Simulation summary

AlTe (R-3m) was studied in HSE06+D3, where its theoretical minimum direct band gap equals 2.35 eV, its ρ_calc equals 4.35 g/cm³ and its E_compound − E_competing phases equals 19 meV atom⁻¹.

Within HSE06 hybrid DFT, Sr2PrInSe5 (Cmc21) (remark: 4f levels left out) is found to have a theoretical minimum direct band gap of 2.12 eV.

Within HSE06 hybrid DFT, Ca₂HgZnS₄ (#121) is found to have a theoretical minimum direct band gap of 2.67 eV, a ρ_calc of 3.69 g/cm³ and an E_compound − E_competing phases of 187 meV atom⁻¹.

NaSc3(H2PO3)6(HPO3)2 (P-1) was studied in HSE06 hybrid DFT, where its theoretical minimum direct band gap equals 7.29 eV.

Within HSE06 hybrid DFT, Ga₄Se₃ (#58) is found to have a theoretical minimum direct band gap of 1.09 eV.

La₂W₃O₁₂ (#15) was studied in HSE06 hybrid DFT, where its theoretical minimum direct band gap equals 5.47 eV, its theoretical electronic band gap Eg with SOC included equals 5.36 eV, its ρ_calc equals 6.50 g/cm³ and its E_compound − E_competing phases equals -19 meV atom⁻¹. When La2W3O12 (C2/c) is measured, the density is 6570 kg/m³.

Aurivillius-phase CaBi₂Ta₂O₉ (#36) was studied in HSE06 hybrid DFT, where its theoretical minimum direct band gap equals 4.30 eV and its theoretical electronic band gap Eg with SOC included equals 4.04 eV.

PoO2 (Fm-3m) was studied in HSE06 hybrid DFT, where its theoretical minimum direct band gap equals 4.19 eV and its theoretical electronic band gap Eg with SOC included equals 1.88 eV.

Within r2SCAN meta-GGA, OsAl₃ (#136) is found to have a theoretical minimum direct band gap of 1.14 eV.

Within r²SCAN+rVV10, Na₂Bi₄O₇ (#2) is found to have a theoretical minimum direct band gap of 2.49 eV.

Within HSE06 hybrid DFT, Zn4SeS3 (Pmn21) is found to have a theoretical minimum direct band gap of 3.21 eV.

Within r²SCANh, Si₃As₄ (#215) is found to have a theoretical minimum direct band gap of 1.18 eV, a theoretical electronic band gap Eg with SOC included of 1.09 eV, a ρ_calc of 4.23 g/cm³ and an E_compound − E_competing phases of 71 meV atom⁻¹.

Within HSE06 hybrid DFT, Cu₂ZnGeTe₂S₂ (#5) is found to have a theoretical minimum direct band gap of 1.06 eV.

Pb₃Dy₁₄S₂₄ (#5) was studied in HSE06 hybrid DFT (remark: 4f levels left out), where its theoretical minimum direct band gap equals 2.91 eV and its theoretical electronic band gap Eg with SOC included equals 2.76 eV.

Within HSE06 hybrid DFT, Y₃RuO₆ (#148) is found to have a theoretical minimum direct band gap of 2.21 eV.

Within HSE06 hybrid DFT, PbHfS₃ (#62) is found to have a theoretical minimum direct band gap of 2.17 eV.

CdZn₄Se₅ (#82) was studied in r²SCAN+rVV10, where its theoretical minimum direct band gap equals 1.66 eV. Measurements on Cd0.2Zn0.8Se (alloy, zincblende, F-43m) find a band gap of 2.37 eV (film, 300 K, spectroscopic ellipsometry).

Within HSEsol, Ba₂HgO₂Cl₂ (#12) is found to have a theoretical minimum direct band gap of 5.60 eV, a ρ_calc of 5.72 g/cm³ and an E_compound − E_competing phases of -50 meV atom⁻¹.

Within HSE06 hybrid DFT, YBi₃S₆ (#11) is found to have a theoretical minimum direct band gap of 2.00 eV.

Bi₂Sn₂Te₅ (#164) was studied in HSEsol, where its theoretical minimum direct band gap equals 0.60 eV, its ρ_calc equals 7.33 g/cm³ and its E_compound − E_competing phases equals 1 meV atom⁻¹.

Within HSE06 hybrid DFT, MgIn₂S₄ (#91) is found to have a theoretical minimum direct band gap of 2.24 eV.

Within HSE06 hybrid DFT, Ag₂CdGeS₄ (#33) is found to have a theoretical minimum direct band gap of 2.01 eV. Measurements on it find an optical gap of 2.32 eV (at an unstated temperature, by diffuse reflectance spectroscopy).

Within HSE06 hybrid DFT, Ca2Si5N8 (Cc) is found to have a theoretical minimum direct band gap of 4.89 eV.

Within HSE06 hybrid DFT, TiMo(PO₄)₃ (#161) is found to have a theoretical minimum direct band gap of 1.55 eV.